Computed values

Within r²SCAN+rVV10, ordered PtSb0.5P1.5 (space group #4) is found to have a density of 9.67 g/cm³, an energy above competing phases of 121 meV/atom and a cohesive energy of 4.87 eV/atom.
A single molybdenum impurity atom in Ti2TaW2C5 (space group #194) was studied in r2SCAN meta-GGA, where its heat of solution of Mo on Ta's site equals -1.28 eV, its heat of solution of Mo on Ta's site at saturation equals -0.86 eV and its change of volume by one atom of Mo on Ta's site equals -2.0 Å³.
Within HSE06 hybrid DFT, TaSbO4 (space group Cc) is found to have a calculated least direct gap of 3.91 eV and a calculated band gap with spin-orbit coupling of 3.78 eV. As measured, TaSbO4 (Pna21) has a band gap of 3.7 eV (powder, diffuse reflectance).
Within r2SCAN meta-GGA, the Fe12CN2 (10-13) surface (space group #149) is found to have a surface energy of 2.07 J/m².
ordered MgSn0.5Si0.5N2 (space group #121) was studied in HSE06 hybrid DFT, where its calculated least direct gap equals 3.19 eV.
Within HSE06 hybrid DFT, La5Sc3O12 (space group #2) is found to have a calculated least direct gap of 5.70 eV, a calculated band gap with spin-orbit coupling of 5.60 eV, a density of 5.93 g/cm³ and an energy above competing phases of 70 meV/atom.
Within r²SCAN+rVV10, Tl15Sr16AuBr32Cl16 (space group #35) is found to have a volume of 33.2 Å³ per atom.
Within r2SCAN meta-GGA, Ni2TiGe (space group #194) is found to have a density of 7.65 g/cm³, an energy above competing phases of 44 meV/atom, a cohesive energy of 5.01 eV/atom and a states at Fermi level of 0.80 per eV per atom.
Within HSE06 hybrid DFT, Cd12Zn3InNTe15 (space group #160) is found to have a volume of 32.4 Å³ per atom.
the HfZr2Ge (110) surface (space group #86) was studied in r2SCAN meta-GGA, where its surface energy equals 1.79 J/m².
Within r2SCAN meta-GGA, the (103) surface of NbMnCo2 (space group P4/mmm) is found to have a surface energy of 2.56 J/m².
the KBa2Pu2O6F (100) surface (space group #36) (slab: large) was studied in the study of adsorption in HSE06 (starting from r²SCAN+rVV10's structures), where its adsorption energy of CO by HSE06 equals -0.74 eV.